BS (P63/mmc) | HSE06+D3 | atomic volume: 13 Å3/atom
ZrTi4C5 (I4/m, no. 87) | r²SCAN | atomic volume: 11 Å3/atom
orthorhombic BeSiN2 (Pna21) | r²SCAN | atomic volume: 8 Å3/atom; vs expt.: volume 8.36 Å³/atom (diffraction)
ZrOS (Pnma, no. 62) | HSE | atomic volume: 15 Å3/atom; vs expt.: ZrOS (P213): volume 15.40 Å³/atom (diffraction)
SiS2 (Fdd2, no. 43) | r²SCAN | atomic volume: 26 Å3/atom; vs expt.: SiS2 (I-42d): volume 21.34 Å³/atom (diffraction)
TlPO3 (P2_12_12_1, no. 19) | r²SCAN | atomic volume: 16 Å3/atom
Dy3Cu3Sb4 (I-43d, no. 220) | r²SCAN | atomic volume: 22 Å3/atom
TiW2Be2C4 (R-3m, no. 166), non-spin-polarized | HSE | atomic volume: 9 Å3/atom
Nb3SiO6F6 (Im-3m, no. 229) | r²SCAN | atomic volume: 14 Å3/atom
VOF4 (P2_1/m, no. 11) | r²SCAN | atomic volume: 14 Å3/atom
RuSbAs (Pmn2_1, no. 31) | r2SCAN+rVV10 | atomic volume: 19 Å3/atom
Ag3SnGe3SiP6 (Fmm2, no. 42) | r2SCAN+rVV10 | atomic volume: 20 Å3/atom
HfAs2S2 (R-3m, no. 166) | r2SCAN+rVV10 | atomic volume: 23 Å3/atom
La4Ga6O15 (Ima2, no. 46) | r²SCAN | atomic volume: 14 Å3/atom; vs expt.: volume 13.54 Å³/atom (293 K, diffraction)
SiTe (C2/m, no. 12) | r2SCAN+rVV10 | atomic volume: 31 Å3/atom
Sc4BS3 (I4/mmm, no. 139) | r²SCAN | atomic volume: 17 Å3/atom
HgGeTe (P3m1, no. 156) | r2SCAN+rVV10 | atomic volume: 27 Å3/atom
ScBe2B (Cmcm, no. 63) | r²SCAN | atomic volume: 11 Å3/atom
BiSc2Te3 (P-3m1) | r2SCAN+D4 | atomic volume: 31 Å3/atom
Rb4Ge2Sb2OS7Br2 (P1, no. 1) | vdW-DF-cx | atomic volume: 29 Å3/atom
Zr3Se4 (Cmmm, no. 65) | r2SCAN+rVV10 | atomic volume: 22 Å3/atom
Cu3AsO3 (R3c) | r2SCAN+U | atomic volume: 15 Å3/atom
Ag2Sc4O7 (P6_3/mmc, no. 194) | r2SCAN+rVV10 | atomic volume: 13 Å3/atom
YGe5 (Cmmm, no. 65) | r²SCAN | atomic volume: 20 Å3/atom